## orthorhombic InGaAsSb (space group P222_1, #17)
PBEsol results
remark: doubtful
real part of the complex refractive index at 193 nm: 0.771

## BSe (boron monoselenide), 2D form, bilayer, one layer rotated by 180°, Se at the hollow site
r²SCAN+rVV10 results
calculated band gap E_g: 2.58 eV

## rhombohedral K2TaNbO6 (space group R3m, #160), 1:1 superlattice
WC results
median photon energy hν for optical transitions: 5.972 eV

## CrFe2Co (space group I-4m2)
PBEsol results
remark: doubtful
unit-cell edge length a: 3.460 Å
lattice constant c: 6.908 Å
density ρ: 8.940 g/cm³
mean NN distance: 2.444 Å
mean interatomic distance between cobalt and its 12 nearest neighbouring atoms: 2.445 Å

## orthorhombic ZrTa3AlSn (space group Aem2, #39), 1:1 superlattice
PBEsol results
volume: 18.7 Å³/atom

## triclinic InHSe (space group P-1, #2)
LDA results
conduction-band effective mass: 0.21 mₑ

## hexagonal Ni3Cd (space group P6_3/mmc, #194)
HSE03 results
average DOS within approximately ±0.4 eV of the Fermi level: 0.498 states/eV per atom
spin polarization ratio near the Fermi energy: -45.60 %
maximum site-projected spin moment: 0.787 Bohr magnetons

## SnHgSe2, 2D form, bilayer, 0° twist, Se at the hollow site
PET-OMat-S+D3(BJ) (machine-learned potential) results
adhesion energy between the two layers: 0.349 J m⁻²

## orthorhombic MoP (molybdenum phosphide) (space group Pnma, #62)
PBEsol results
calculated band gap E_g: 0.00 eV
observed: MoP (P-6m2): band gap 0 eV (a metal, no gap)

## orthorhombic KGaOTe (space group Pmm2, #25)
r2SCAN results
remark: doubtful: the k-mesh, or the interpolation on it, may be too coarse
average DOS within approximately ±0.4 eV of the Fermi level: 0.168 states/eV per atom

## monoclinic KInSb (space group C2/m, #12)
HSE06 results
mean interatomic distance between indium and its 4 nearest neighbouring atoms: 2.934 Å

## monoclinic Sr2CaMgPb2 (space group P2_1/c, #14), 2:2 superlattice
r2SCAN results
formation energy from the elements: -0.67 eV per atom

## orthorhombic ScCoB2 (space group Amm2, #38)
rVV10 results
average DOS within approximately ±0.4 eV of the Fermi level: 0.671 states/eV per atom

## orthorhombic Co2Zn2SnGe (space group Amm2, #38), 1:1 superlattice
MACE-MPA-0 (machine-learned potential) results
volume: 16.0 Å³/atom

## Mg2Zn4S4TeSe (space group Cm)
MACE-MPA-0 (machine-learned potential) results
Hill shear modulus: 19.23 GPa
Hill-averaged Young's modulus: 51.45 GPa
maximum phonon frequency at Γ (simulation cell): 328.2 cm⁻¹
polycrystalline Poisson's ratio ν (Hill average): 0.338
polycrystalline longitudinal sound velocity: 4.528 km/s
transverse sound velocity v_t of the polycrystalline aggregate: 2.241 km/s

## rhombohedral RbNdS2 (space group R-3m, #166)
PBEsol+SOC results
maximum site-projected spin moment: 2.854 Bohr magnetons
maximum magnitude of the site-projected orbital moment: 1.807 Bohr magnetons

## beta-NiMn
r²SCAN-L results
net magnetization: 2.24 μB/atom

## MnWO4 (space group P2/c)
HISS results
remark: not the ground state
calculated band gap E_g: 3.79 eV

## CdSnSe (space group Cmme)
PET-OMat-S (machine-learned potential) results
formation energy from the elements: -0.23 eV per atom

## triclinic AgAlCl3I (space group P1, #1)
PBEsol results
calculated band gap E_g: 3.21 eV

## monoclinic TaNbB3 (space group C2/m, #12), 2:2 superlattice
PET-OMat-S (machine-learned potential) results
Hill shear modulus: 203.5 GPa
Hill-averaged Young's modulus: 490.0 GPa
polycrystalline Poisson's ratio ν (Hill average): 0.204
polycrystalline longitudinal sound velocity: 7.386 km/s
transverse sound velocity v_t of the polycrystalline aggregate: 4.504 km/s
θ_D^el: 684.3 K

## orthorhombic VWO4 (space group Pmn2_1, #31), 2:2 superlattice
PBEsol results
remark: doubtful
volume: 11.2 Å³/atom

## GaVO4 (space group P2/c)
PBEsol results
formation energy from the elements: -2.18 eV per atom

## orthorhombic NbWC2 (space group Pmm2, #25), 1:1 superlattice
LDA results
average DOS within approximately ±0.4 eV of the Fermi level: 0.570 states/eV per atom